DFT results

[r²SCAN+rVV10] BaTb2S4 (Pnma, orthorhombic): volume per atom = 25.6 A^3/atom
[r²SCAN] SnN2 (Pa-3): volume per atom = 11.0 A^3/atom
[r²SCAN] Heusler LiIrGa2: volume per atom = 13.7 A^3/atom; vs experiment: volume 13.53 Å³/atom (diffraction)
[r²SCAN+rVV10] BiSeI (P21/m): volume per atom = 35.9 A^3/atom; vs experiment: BiSeI (Pnma): volume 32.34 Å³/atom (293 K, diffraction)